First-principles data

NbAs [I41md] | PET-MAD-S 1.6 (machine-learned potential) | GH: 87.64 GPa | Young's modulus (Voigt–Reuss–Hill average): 221.2 GPa | elastic stiffness constant C11: 261.8 GPa | elastic stiffness constant C12: 131.7 GPa | elastic stiffness constant C13: 107.5 GPa | elastic stiffness constant C33: 199.0 GPa
SnFe4Mn2Si [P4/nmm, No. 129], 2 + 2 superlattice | PET-OMat-S (machine-learned potential) | GH: 82.76 GPa | Young's modulus (Voigt–Reuss–Hill average): 209.8 GPa | Poisson's ratio from the Hill-averaged bulk and shear moduli: 0.268 | longitudinal sound speed in the polycrystalline material: 5.620 km s⁻¹ | polycrystalline transverse sound velocity: 3.164 km s⁻¹ | elastic-constant Debye temperature TD: 457.1 K
RuPd5 [Cmmm, No. 65] | SevenNet-0 (machine-learned potential) | GH: 43.56 GPa | Young's modulus (Voigt–Reuss–Hill average): 121.1 GPa | highest Γ-point phonon frequency of the simulation cell: 184.4 cm⁻¹ | Poisson's ratio from the Hill-averaged bulk and shear moduli: 0.390 | longitudinal sound speed in the polycrystalline material: 4.589 km s⁻¹ | polycrystalline transverse sound velocity: 1.947 km s⁻¹
MnVNbZr [P4/mmm, No. 123], 1 + 1 superlattice | MACE-MPA-0 (machine-learned potential) | GH: 31.37 GPa | Young's modulus (Voigt–Reuss–Hill average): 88.04 GPa | elastic stiffness constant C11: 191.0 GPa | elastic stiffness constant C12: 153.9 GPa | elastic stiffness constant C13: 127.5 GPa | elastic stiffness constant C33: 175.0 GPa
BeAlGaTe4 [P1], 2 + 2 superlattice | PET-OMat-S+D3(BJ) (machine-learned potential) | GH: 26.15 GPa | Young's modulus (Voigt–Reuss–Hill average): 64.27 GPa | Poisson's ratio from the Hill-averaged bulk and shear moduli: 0.229 | longitudinal sound speed in the polycrystalline material: 3.768 km s⁻¹ | polycrystalline transverse sound velocity: 2.234 km s⁻¹ | elastic-constant Debye temperature TD: 242.9 K
Ti6CN2 [P-31m, No. 162] | MACE-MPA-0 (machine-learned potential) | GH: 65.73 GPa | Young's modulus (Voigt–Reuss–Hill average): 174.3 GPa | elastic stiffness constant C11: 327.1 GPa | elastic stiffness constant C12: 78.79 GPa | elastic stiffness constant C13: 83.54 GPa | elastic stiffness constant C33: 355.2 GPa
Sr2LiCuP2 [Pmm2], 1 + 1 superlattice | PET-OMat-S (machine-learned potential) | GH: 36.18 GPa | Young's modulus (Voigt–Reuss–Hill average): 87.87 GPa | Poisson's ratio from the Hill-averaged bulk and shear moduli: 0.214 | longitudinal sound speed in the polycrystalline material: 5.042 km s⁻¹ | polycrystalline transverse sound velocity: 3.041 km s⁻¹ | elastic-constant Debye temperature TD: 358.5 K
rock-salt YN [Fm-3m] | PBEsol | GH: 128.7 GPa | Young's modulus (Voigt–Reuss–Hill average): 308.6 GPa | elastic stiffness constant C11: 348.2 GPa | elastic stiffness constant C12: 82.40 GPa | elastic stiffness constant C44: 125.9 GPa | Poisson's ratio from the Hill-averaged bulk and shear moduli: 0.199
ScYN2 [P4/mmm, No. 123], 3 + 3 superlattice | r²SCAN | GH: 140.7 GPa | Young's modulus (Voigt–Reuss–Hill average): 336.0 GPa | Poisson's ratio from the Hill-averaged bulk and shear moduli: 0.194 | longitudinal sound speed in the polycrystalline material: 8.523 km s⁻¹ | polycrystalline transverse sound velocity: 5.252 km s⁻¹ | elastic-constant Debye temperature TD: 730.4 K
CdZnCa2P2 [P2/m, No. 10], 2 + 2 superlattice | PET-OMat-S (machine-learned potential) | GH: 25.40 GPa | Young's modulus (Voigt–Reuss–Hill average): 65.48 GPa | Poisson's ratio from the Hill-averaged bulk and shear moduli: 0.289 | longitudinal sound speed in the polycrystalline material: 4.736 km s⁻¹ | polycrystalline transverse sound velocity: 2.579 km s⁻¹ | elastic-constant Debye temperature TD: 300.4 K
Ni4Mn2NbTa [P4/nmm, No. 129], 2 + 2 superlattice | PET-OMat-S (machine-learned potential) | GH: 75.70 GPa | Young's modulus (Voigt–Reuss–Hill average): 188.0 GPa | Poisson's ratio from the Hill-averaged bulk and shear moduli: 0.242 | longitudinal sound speed in the polycrystalline material: 4.694 km s⁻¹ | polycrystalline transverse sound velocity: 2.739 km s⁻¹ | elastic-constant Debye temperature TD: 387.4 K
NiZr4 [I4/m, No. 87] | MACE-MPA-0 (machine-learned potential) | GH: 32.51 GPa | Young's modulus (Voigt–Reuss–Hill average): 88.40 GPa | elastic stiffness constant C11: 154.5 GPa | elastic stiffness constant C12: 77.25 GPa | elastic stiffness constant C13: 80.71 GPa | elastic stiffness constant C33: 157.7 GPa
Pd2AlGa [P4/mmm], 1 + 1 superlattice | PET-OMat-S (machine-learned potential) | GH: 35.82 GPa | Young's modulus (Voigt–Reuss–Hill average): 98.68 GPa | Poisson's ratio from the Hill-averaged bulk and shear moduli: 0.378 | longitudinal sound speed in the polycrystalline material: 4.588 km s⁻¹ | polycrystalline transverse sound velocity: 2.035 km s⁻¹ | elastic-constant Debye temperature TD: 278.1 K
Ni8WV [Pmmm, No. 47], 1 + 1 superlattice | MACE-MPA-0 (machine-learned potential) | GH: 83.76 GPa | Young's modulus (Voigt–Reuss–Hill average): 221.6 GPa | Poisson's ratio from the Hill-averaged bulk and shear moduli: 0.323 | longitudinal sound speed in the polycrystalline material: 5.631 km s⁻¹ | polycrystalline transverse sound velocity: 2.879 km s⁻¹ | elastic-constant Debye temperature TD: 424.5 K
ordered Cd0.5Hg0.5Se [P-4m2, No. 115], 3 + 3 superlattice | Stillinger-Weber (force field) | GH: 24.44 GPa | Young's modulus (Voigt–Reuss–Hill average): 63.48 GPa | Poisson's ratio from the Hill-averaged bulk and shear moduli: 0.299 | longitudinal sound speed in the polycrystalline material: 3.487 km s⁻¹ | polycrystalline transverse sound velocity: 1.868 km s⁻¹ | elastic-constant Debye temperature TD: 204.8 K
CoNiFeCu [Pmn21], 2 + 2 superlattice | PET-OMat-S (machine-learned potential) | GH: 67.78 GPa | Young's modulus (Voigt–Reuss–Hill average): 176.3 GPa | Poisson's ratio from the Hill-averaged bulk and shear moduli: 0.300 | longitudinal sound speed in the polycrystalline material: 5.217 km s⁻¹ | polycrystalline transverse sound velocity: 2.787 km s⁻¹ | elastic-constant Debye temperature TD: 413.3 K
Ga2Pt4VZr [P-3m1, No. 164], 2 + 2 superlattice | PET-OMat-S (machine-learned potential) | GH: 41.75 GPa | Young's modulus (Voigt–Reuss–Hill average): 116.1 GPa | Poisson's ratio from the Hill-averaged bulk and shear moduli: 0.390 | longitudinal sound speed in the polycrystalline material: 4.207 km s⁻¹ | polycrystalline transverse sound velocity: 1.784 km s⁻¹ | elastic-constant Debye temperature TD: 234.4 K
zinc-blende CdSe [F-43m] | CHGNet 0.3.0 (machine-learned potential) | GH: 13.65 GPa | Young's modulus (Voigt–Reuss–Hill average): 37.56 GPa | elastic stiffness constant C11: 62.55 GPa | elastic stiffness constant C12: 44.00 GPa | elastic stiffness constant C44: 17.70 GPa | Poisson's ratio from the Hill-averaged bulk and shear moduli: 0.375 [expt.: CdSe (F-43m): Young's modulus = 53 GPa (film, on GaSb (211)B substrate, nanoindentation); CdSe (P63mc): shear modulus = 15.3 GPa, Poisson's ratio = 0.38 (polycrystal, 295 K, from pulse-echo speeds of sound)]
V6GaNi [Pm-3], 1 + 1 superlattice | PET-OMat-S (machine-learned potential) | GH: 72.80 GPa | Young's modulus (Voigt–Reuss–Hill average): 191.4 GPa | highest Γ-point phonon frequency of the simulation cell: 324.0 cm⁻¹ | Poisson's ratio from the Hill-averaged bulk and shear moduli: 0.315 | longitudinal sound speed in the polycrystalline material: 6.274 km s⁻¹ | polycrystalline transverse sound velocity: 3.261 km s⁻¹
Mn2Co2Pt2AlGa [P-4m2], 1 + 1 superlattice | PET-OMat-S (machine-learned potential) | GH: 64.81 GPa | Young's modulus (Voigt–Reuss–Hill average): 172.6 GPa | Poisson's ratio from the Hill-averaged bulk and shear moduli: 0.332 | longitudinal sound speed in the polycrystalline material: 4.829 km s⁻¹ | polycrystalline transverse sound velocity: 2.422 km s⁻¹ | elastic-constant Debye temperature TD: 340.3 K
MoV2Mn [Immm, No. 71] | PET-OMat-S (machine-learned potential) | GH: 72.85 GPa | Young's modulus (Voigt–Reuss–Hill average): 196.3 GPa | highest Γ-point phonon frequency of the simulation cell: 320.9 cm⁻¹ | Poisson's ratio from the Hill-averaged bulk and shear moduli: 0.348 | longitudinal sound speed in the polycrystalline material: 6.276 km s⁻¹ | polycrystalline transverse sound velocity: 3.034 km s⁻¹
Pt3Fe3NbTi [Pmm2, No. 25], 1 + 1 superlattice | MACE-MPA-0 (machine-learned potential) | GH: 95.63 GPa | Young's modulus (Voigt–Reuss–Hill average): 248.6 GPa | highest Γ-point phonon frequency of the simulation cell: 240.3 cm⁻¹ | Poisson's ratio from the Hill-averaged bulk and shear moduli: 0.300 | longitudinal sound speed in the polycrystalline material: 5.051 km s⁻¹ | polycrystalline transverse sound velocity: 2.701 km s⁻¹
Mg2Ca6CN [P4/mmm, No. 123], 1 + 1 superlattice | PET-MAD-S 1.6 (machine-learned potential) | GH: 23.50 GPa | Young's modulus (Voigt–Reuss–Hill average): 57.90 GPa | Poisson's ratio from the Hill-averaged bulk and shear moduli: 0.232 | longitudinal sound speed in the polycrystalline material: 5.804 km s⁻¹ | polycrystalline transverse sound velocity: 3.429 km s⁻¹ | elastic-constant Debye temperature TD: 380.9 K
Pt2B [Pnnm, No. 58] | MACE-MPA-0 (machine-learned potential) | GH: 50.62 GPa | Young's modulus (Voigt–Reuss–Hill average): 141.5 GPa | highest Γ-point phonon frequency of the simulation cell: 558.0 cm⁻¹ | Poisson's ratio from the Hill-averaged bulk and shear moduli: 0.398 | longitudinal sound speed in the polycrystalline material: 4.239 km s⁻¹ | polycrystalline transverse sound velocity: 1.748 km s⁻¹
CsRbCd2SbBi [Pmm2, No. 25], 1 + 1 superlattice | PET-OMat-S (machine-learned potential) | GH: 9.17 GPa | Young's modulus (Voigt–Reuss–Hill average): 23.17 GPa | Poisson's ratio from the Hill-averaged bulk and shear moduli: 0.263 | longitudinal sound speed in the polycrystalline material: 2.256 km s⁻¹ | polycrystalline transverse sound velocity: 1.280 km s⁻¹ | elastic-constant Debye temperature TD: 125.8 K
In3P2As [I-4m2] | MACE-MPA-0 (machine-learned potential) | GH: 26.14 GPa | Young's modulus (Voigt–Reuss–Hill average): 69.01 GPa | elastic stiffness constant C11: 105.0 GPa | elastic stiffness constant C12: 33.55 GPa | elastic stiffness constant C13: 52.76 GPa | elastic stiffness constant C33: 86.84 GPa
HgZnCdMgSe4 [Pm, No. 6], 2 + 2 superlattice | PET-OMAD-S (machine-learned potential) | GH: 15.91 GPa | Young's modulus (Voigt–Reuss–Hill average): 43.24 GPa | Poisson's ratio from the Hill-averaged bulk and shear moduli: 0.359 | longitudinal sound speed in the polycrystalline material: 3.569 km s⁻¹ | polycrystalline transverse sound velocity: 1.673 km s⁻¹ | elastic-constant Debye temperature TD: 188.7 K
Co2Ru2MoNb [P-3m1, No. 164], 2 + 2 superlattice | MACE-MPA-0 (machine-learned potential) | GH: 120.1 GPa | Young's modulus (Voigt–Reuss–Hill average): 313.8 GPa | Poisson's ratio from the Hill-averaged bulk and shear moduli: 0.306 | longitudinal sound speed in the polycrystalline material: 6.465 km s⁻¹ | polycrystalline transverse sound velocity: 3.419 km s⁻¹ | elastic-constant Debye temperature TD: 475.5 K
VTiB2 [C2/m, No. 12], 2 + 2 superlattice | PET-OMAD-S (machine-learned potential) | GH: 186.3 GPa | Young's modulus (Voigt–Reuss–Hill average): 434.9 GPa | Poisson's ratio from the Hill-averaged bulk and shear moduli: 0.167 | longitudinal sound speed in the polycrystalline material: 9.447 km s⁻¹ | polycrystalline transverse sound velocity: 5.972 km s⁻¹ | elastic-constant Debye temperature TD: 921.3 K
CaSrRb2AsP [Pmm2, No. 25], 1 + 1 superlattice | PET-OMat-S (machine-learned potential) | GH: 9.08 GPa | Young's modulus (Voigt–Reuss–Hill average): 23.60 GPa | highest Γ-point phonon frequency of the simulation cell: 215.3 cm⁻¹ | Poisson's ratio from the Hill-averaged bulk and shear moduli: 0.299 | longitudinal sound speed in the polycrystalline material: 3.233 km s⁻¹ | polycrystalline transverse sound velocity: 1.730 km s⁻¹
TlHfSc2 [P4/mmm, No. 123] | PET-OMat-S (machine-learned potential) | GH: 40.01 GPa | Young's modulus (Voigt–Reuss–Hill average): 99.78 GPa | elastic stiffness constant C11: 124.3 GPa | elastic stiffness constant C12: 29.05 GPa | elastic stiffness constant C13: 47.89 GPa | elastic stiffness constant C33: 94.04 GPa
RhIr2Co2 [P4/n, No. 85], 2 + 2 superlattice | PET-OMat-S (machine-learned potential) | GH: 142.1 GPa | Young's modulus (Voigt–Reuss–Hill average): 346.8 GPa | Poisson's ratio from the Hill-averaged bulk and shear moduli: 0.220 | longitudinal sound speed in the polycrystalline material: 5.079 km s⁻¹ | polycrystalline transverse sound velocity: 3.042 km s⁻¹ | elastic-constant Debye temperature TD: 425.2 K